chalcopyrite-type ZnSnSb2: theory against experiment

Density: calculated: HSE06+D3 5.89 g/cm³; DFT-LDA 5.871 g/cm³; r2SCAN meta-GGA 5.627 g/cm³; HSE06 hybrid DFT 5.599 g/cm³; DFT (PBEsol) 5.713 g/cm³; HSEsol 5.8 g/cm³; DFT (PBE) 5.427 g/cm³; r²SCAN+rVV10 5.72 g/cm³ | expt.: 5.752 g/cm³ (chalcopyrite, X-ray)
Lattice constant c: calculated: DFT (PBEsol) 12.62 Å; r²SCAN0 12.59 Å; DFT-LDA 12.5 Å; B3LYP 12.9 Å; DFT (PBE) 12.84 Å; r²SCAN+rVV10 12.6 Å; HSE06+D3 12.47 Å; BLYP 13.12 Å; PBE0 12.66 Å; HSE06 hybrid DFT 12.68 Å; r²SCANh 12.64 Å; r2SCAN meta-GGA 12.67 Å; revPBE+D3 12.59 Å; r²SCAN+D4 12.62 Å | expt.: 12.546 Å (chalcopyrite, 298 K); 12.56 Å (chalcopyrite); 12.556 Å (295 K, powder XRD)
Longitudinal speed of sound: calculated: DFT-LDA 3.826 km/s; GAM 3.463 km/s; DFT (PBEsol) 3.714 km/s; PET-OMAD-S (machine-learned potential) 3.52 km/s; r²SCAN+rVV10 3.89 km/s; WC 3.753 km/s; PET-MAD-S 1.6 (machine-learned potential) 3.688 km/s; MACE-MPA-0 (machine-learned potential) 3.461 km/s; DFT (PBE) 3.622 km/s | expt.: 4.028 km/s (polycrystal, 295 K, ultrasonic pulse echo)